Calculated properties

DFT-LDA run on HfLi2N2 (#164) finished: mean high-frequency relative permittivity = 7.143, polarization-averaged long-wavelength refractive index = 2.673, n_e − n_o = -0.553
PBEsol+D4 run on Al2PAs (P3m1) finished: mean high-frequency relative permittivity = 8.894, polarization-averaged long-wavelength refractive index = 2.982, n_e − n_o = -0.001
DFT (PBE) run on ClLiNiO6 (#149) (remark: doubtful) finished: mean high-frequency relative permittivity = 7.403
PBEsol+D3(BJ) run on wurtzite boron monophosphide (#186), -1% biaxial strain in the (0001) plane finished: mean high-frequency relative permittivity = 9.310; vs measured: unstrained BP (zinc-blende, F-43m): electronic permittivity = 8.2
DFT (PBE) run on β-trisilicon tetranitride (#176), at 9 GPa finished: mean high-frequency relative permittivity = 4.206; vs measured: Si3N4 (P63/m) at ambient pressure: electronic permittivity = 4
DFT (PBE) run on AlAs2Ga2P (#156), -0.5% biaxial strain in the (0001) plane (remark: doubtful) finished: mean high-frequency relative permittivity = 11.40
DFT (PBEsol) run on CuAu-ordered AsGa2P (#115), +1% uniaxial strain along [001], other dimensions held (remark: doubtful) finished: mean high-frequency relative permittivity = 12.46
DFT (PBE) run on GeO8SiSn2 (#71), +2% biaxial strain in the (001) plane (remark: doubtful) finished: mean high-frequency relative permittivity = 4.839, polarization-averaged long-wavelength refractive index = 2.200
DFT (PBEsol) run on S2SeTeZn4 (#25) (remark: doubtful) finished: mean high-frequency relative permittivity = 7.367, polarization-averaged long-wavelength refractive index = 2.714
DFT (PBE) run on C2SiZr (#156), +2% uniaxial strain along [1-100] (remark: doubtful) finished: mean high-frequency relative permittivity = 15.82, polarization-averaged long-wavelength refractive index = 3.977
DFT (PBEsol) run on MgTe2Zn (#115), +3% biaxial strain in the (001) plane, other dimensions held (remark: doubtful) finished: mean high-frequency relative permittivity = 7.263, polarization-averaged long-wavelength refractive index = 2.695
PBE+D3 run on Al3As2Sb (#119) (remark: doubtful) finished: mean high-frequency relative permittivity = 10.57, polarization-averaged long-wavelength refractive index = 3.252
DFT (PBEsol) run on InN4Sc2Y (#119) (remark: doubtful) finished: mean high-frequency relative permittivity = 10.63, polarization-averaged long-wavelength refractive index = 3.261
DFT (PBE) run on Al3As4In (#215), +1% uniaxial strain along [110] (remark: doubtful) finished: mean high-frequency relative permittivity = 10.90, polarization-averaged long-wavelength refractive index = 3.302
DFT (PBE) run on beta-N2SZr2 finished: mean high-frequency relative permittivity = 9.560, polarization-averaged long-wavelength refractive index = 3.092
DFT-LDA run on vacancy-ordered double perovskite dipotassium hexabromoplatinate, +1.5% biaxial strain in the (001) plane (remark: doubtful) finished: mean high-frequency relative permittivity = 4.943, polarization-averaged long-wavelength refractive index = 2.223
DFT (PBEsol) run on Sc5GaN6 (C2/m) (remark: doubtful) finished: mean high-frequency relative permittivity = 10.96, polarization-averaged long-wavelength refractive index = 3.311
DFT (PBEsol) run on hafnium(IV) silicate (HfSiO4) (#216), -2.4% uniaxial strain along [111] finished: mean high-frequency relative permittivity = 2.244, min. optical phonon freq. at Γ (imag. as negative) = -25.12 cm-1; vs measured: unstrained HfSiO4 (phase not stated): electronic permittivity = 3.8
r2SCAN meta-GGA run on t-hafnium(IV) oxide, +0.8% uniaxial strain along [100] finished: mean high-frequency relative permittivity = 4.730, polarization-averaged long-wavelength refractive index = 2.175; vs measured: unstrained HfO2 (phase not stated): electronic permittivity = 4 (refractive index squared), refractive index = 1.95 (infrared)
DFT (PBEsol) run on cubic perovskite strontium tin oxide, +1% uniaxial strain along [001] finished: mean high-frequency relative permittivity = 4.565, polarization-averaged long-wavelength refractive index = 2.137
DFT-LDA run on anhydrous lithium hydroxide (LiOH) (#129), +1.5% uniaxial strain along [100], other dimensions held finished: mean high-frequency relative permittivity = 2.415, polarization-averaged long-wavelength refractive index = 1.554; vs measured: unstrained LiOH (P4/nmm): refractive index = 1.464 (at 589 nm)
r2SCAN meta-GGA run on HgTe (P3221), +0.5% biaxial strain in the (0001) plane (remark: doubtful) finished: mean high-frequency relative permittivity = 11.86, polarization-averaged long-wavelength refractive index = 3.443; vs measured: unstrained HgTe (F-43m): electronic permittivity = 15.1, refractive index = 3.7
DFT (PBE) run on Ga2Ge2O7 (Fd-3m) (remark: doubtful) finished: mean high-frequency relative permittivity = 5.178, polarization-averaged long-wavelength refractive index = 2.276
DFT (PBEsol) run on GeO4Si (#65) finished: mean high-frequency relative permittivity = 4.015
DFT (PBE) run on rock-salt magnesium monosulfide, at 2.5 GPa finished: mean high-frequency relative permittivity = 5.373, polarization-averaged long-wavelength refractive index = 2.318, n_e − n_o = 0.000; vs measured: MgS (B1, Fm-3m) at ambient pressure: refractive index = 2.271 (at 589 nm); MgS (rock-salt, Fm-3m) at ambient pressure: electronic permittivity = 5.11
r2SCAN meta-GGA run on zinc-blende AlAs (F-43m) finished: mean high-frequency relative permittivity = 8.208, polarization-averaged long-wavelength refractive index = 2.865, n_e − n_o = 0.000; vs measured: electronic permittivity = 8.16 (300 K), refractive index = 3.1 (approximate)
PBE+D3(BJ) run on S5SeW3 (#8), +3% biaxial strain in the (001) plane, other dimensions held (remark: doubtful) finished: mean high-frequency relative permittivity = 12.26, polarization-averaged long-wavelength refractive index = 3.502
DFT (PBE) run on 4H-carborundum (#186), +1% biaxial strain in the (10-10) plane finished: mean high-frequency relative permittivity = 7.116; vs measured: unstrained SiC (4H, P63mc): electronic permittivity = 6.56 (in the basal plane)
DFT (PBEsol) run on YAl2N3 (P3m1) finished: mean high-frequency relative permittivity = 6.176
DFT (PBE) run on AsMgNa (#129) (remark: doubtful) finished: mean high-frequency relative permittivity = 8.534
DFT (PBE) run on CdHgZn2S4 (P3m1), at 6 GPa (remark: doubtful) finished: mean high-frequency relative permittivity = 6.898, polarization-averaged long-wavelength refractive index = 2.626
PBE+D3(BJ) run on MgTe (F-43m) finished: mean high-frequency relative permittivity = 5.565, polarization-averaged long-wavelength refractive index = 2.359, n_e − n_o = 0.000